Task: estimate the rVV10 result for an ultrathin sheet of HfZr3Se8 (R-3m) (1 layer).
Answer: electron affinity 5.22 eV

Q: What does MVS give for CuAsSe2 (Pnma)?
A: The computed widest gap near the Fermi level is 0.690 eV and the computed gap between filled and empty levels is 0.690 eV.

Task: estimate the PBEsol result for HfSnGeSiO8 (Imm2).
Answer: bulk modulus 217 GPa

Q: What does HSE06 give for a (010)-oriented Sc5ZrP6 surface (C2/m) (16.7 Å film) (remark: doubtful: it includes the strain energy of another functional's geometry)?
A: The surface energy is 1.61 J/m².

Q: What does PBEsol give for Hf3Ti9Ga4N2 (Fmmm)?
A: The density of states within about 0.4 eV of the Fermi level is 1.021 states/eV per atom and the energy of mixing from Ti6Ga2N and Hf6Ga2N in the P4/mmm structure is 14.71 meV/atom.

Q: What does PBEsol give for a (110)-oriented RuPdGa2 surface (P4/mmm) (4.3 Å film) (remark: doubtful)?
A: The density of states within about 0.2 eV of the Fermi level is 0.924 states/eV per atom.

Task: estimate the r2SCAN result for TiNi3Al6 (Amm2).
Answer: mean distance from Ni to its 12 nearest neighbours 2.629 Å

Task: estimate the RS-DDH result for neutral V(Bi) in bismuth thiobromide (P2_1/m) (24-atom cell) (remark: doubtful).
Answer: computed widest gap near the Fermi level 1.068 eV
Measurements on undoped BiSBr (Pnma) find a band gap of 1.95 eV (experimental value quoted from Springer Materials).